trigonal SrLaCu2As2 (P-3m1, No. 164) by DFT-LDA => calculated band-gap energy 0.0 eV
Ga3AlNSb2As (Pm) by r2SCAN+D4 => near-Fermi-level density of states (DOS, window half-width ≈ 0.4 eV) 0.100 states/eV per atom, mixing energy relative to Ga3AlNAs3 and Ga3AlNSb3 in the Pm structure -5.052 meV/atom
cubic ScPtCuIn (F-43m, No. 216) by DFT (r2SCAN) => ρ_calc 10.26 g/cm³, avg. NN distance r_NN 2.802 Å, unit cell dimension a 6.471 Å, mean Cu-site bond distance (CN = 8) 2.802 Å
Sc2GeSb2Te7 (P-3m1), +2% biaxial strain in the (0001) plane by rVV10 => minimum optical phonon frequency ω_min at the Γ point (imaginary modes negative) -25.02 1/cm
Sr2LaBiO6 (R-3) by AM05 => calculated lowest direct band-gap energy E_dir 1.956 eV
MnNiPdSe6 (P312) by r2SCAN+rVV10 (remark: not the ground state; without LO-TO splitting) => highest phonon wavenumber at q = 0 (without LO–TO splitting) 277 1/cm
rhombohedral In4Al3PAs6 (R3m, No. 160) by TM => electron band mass 0.07 m₀
rhombohedral Ta2W5 (R-3m, No. 166) by EAM (force field) (remark: without LO-TO splitting) => highest phonon wavenumber at q = 0 (without LO–TO splitting) 193 1/cm
orthorhombic Rb2P3N3 (Fmmm, No. 69) by r2SCAN+D3(BJ)-ATM (remark: doubtful) => directionally averaged hole effective mass (harmonic mean) 0.451 m₀
RhPt2Sn2 (P-3m1) by DFT (r2SCAN) => heat of formation -0.4 eV atom⁻¹
tetragonal ScHfZnIn (P4mm, No. 99) by DFT (r2SCAN) => phonon-limited in-plane resistivity ρ_ab at 300 K 43.55 μΩ cm, phonon-induced electrical resistivity in the c direction at 300 K 87.69 μΩ cm, electron-phonon mass enhancement parameter λ 0.273, electronic mean free path ℓ at 300 K 5.131 nm
cubic TiNbMoCu (F-43m, No. 216), -1% biaxial strain in the (001) plane by TM => near-Fermi-level density of states (DOS, window half-width ≈ 0.2 eV) 0.994 states/eV per atom, average band velocity magnitude at E_F 3.307 10⁵ m/s
monoclinic ZrSc2Fe3Pt6 (C2/m, No. 12) by DFT (r2SCAN) => net spin moment 0.6 μ_B/atom
tetragonal MgBeGe2P4 (I-4, No. 82), +2% biaxial strain in the (110) plane by hybrid DFT (HSE06) => calculated band-gap energy 1.7 eV
α-Ge3N4, +1.2% uniaxial strain along [11-20] by DFT (r2SCAN) => minimum optical phonon frequency ω_min at the Γ point (imaginary modes negative) 118.0 1/cm, ε_∞ (isotropic average) 4.804, direction-averaged n(0) 2.192; vs lab value: unstrained Ge3N4 (Fd-3m): refractive index = 2.4 (Brillouin scattering combined with laser ultrasonics)
AgMg2AlSe4 (I-42m) by DFT-LDA => calculated lowest direct band-gap energy E_dir 1.740 eV
orthorhombic SiSe2 (C2221, No. 20) by DFT (r2SCAN) => minimum optical phonon frequency ω_min at the Γ point (imaginary modes negative) -30.47 1/cm, ε_∞ (isotropic average) 5.875, direction-averaged n(0) 2.424
rhombohedral CdInAsS (R3m, No. 160) by DFT (PBEsol) (remark: without LO-TO splitting) => highest phonon wavenumber at q = 0 (without LO–TO splitting) 272 1/cm
tetragonal LaHg3Al (I4mm, No. 107), +1% biaxial strain in the (001) plane by DFT (r2SCAN) => near-Fermi-level density of states (DOS, window half-width ≈ 0.2 eV) 0.403 states/eV per atom, strain energy 1.408 meV/atom, mean biaxial stress (tension positive) 0.885 GPa
rhombohedral MgZnSSe (R3m, No. 160), -2.4% biaxial strain in the (10-10) plane by DSH => calculated lowest direct band-gap energy E_dir 3.701 eV
orthorhombic InAlAsSb (Pmm2, No. 25), -1.2% uniaxial strain along [010] by MACE-MPA-0 (machine-learned potential) => minimum optical phonon frequency ω_min at the Γ point (imaginary modes negative) 37.67 1/cm
monoclinic K4AuBr2Cl (P2/m, No. 10) by DFT (PBEsol) => arithmetic mean of the Voigt and Reuss shear moduli 7.76 GPa, Young's modulus (Voigt–Reuss–Hill average) 19.88 GPa, ν_H 0.281, polycrystalline P-wave velocity 2.769 km/s, speed of sound (shear waves, polycrystal) 1.528 km/s
2H-SiC, +2.4% biaxial strain in the (11-20) plane, other dimensions held by hybrid DFT (HSE06) => calculated lowest direct band-gap energy E_dir 5.090 eV; vs lab value: unstrained SiC (3C, F-43m): smallest direct gap = 6.0 eV (298 K)
rhombohedral Te (R-3, No. 148) by hybrid DFT (HSE06) (remark: without LO-TO splitting) => highest phonon wavenumber at q = 0 (without LO–TO splitting) 160 1/cm; vs lab value: Te (trigonal, P3121): highest zone-centre phonon = 140 cm⁻¹ (300 K, Raman scattering)
cubic Y3SiC (Pm-3m, No. 221) by hybrid DFT (HSE06) => near-Fermi-level density of states (DOS, window half-width ≈ 0.2 eV) 0.385 states/eV per atom, arithmetic mean of the Voigt and Reuss shear moduli 71.81 GPa, Young's modulus (Voigt–Reuss–Hill average) 170.5 GPa, stiffness matrix element C11 211.8 GPa, stiffness matrix element C12 30.29 GPa, stiffness matrix element C44 61.36 GPa
Zn2GeO4 (Cmc21) by DFT (r2SCAN) => maximum zone-centre vibrational frequency of the computational cell 697.3 1/cm
MgAg2SnSe4 (I-42m) by rMS-RPBEl => V/N 28 Å3/atom
delta-AuSn, +1% uniaxial strain along [11-20], other dimensions held by DFT (r2SCAN) => calculated band-gap energy 0.0 eV; vs lab value: unstrained AuSn (B8_1, P63/mmc): band gap = 0 eV (a metal, no gap)
tetragonal Na2HgTe2 (I4/mmm, No. 139) by DFT (PBEsol) => heat of formation -0.5 eV atom⁻¹
rhombohedral Cd2Zn2S3Te (R3m, No. 160), -3% biaxial strain in the (0001) plane, other dimensions held by r2SCAN+D4 => strain energy 19.18 meV/atom, mean biaxial stress (tension positive) -4.517 GPa
triclinic Pd3Nb2O8 (P-1, No. 2) by hybrid DFT (HSE06) (remark: doubtful) => electron band mass 1.80 m₀
tetragonal LaScO2S (P4mm, No. 99) by TASK => electron band mass 0.85 m₀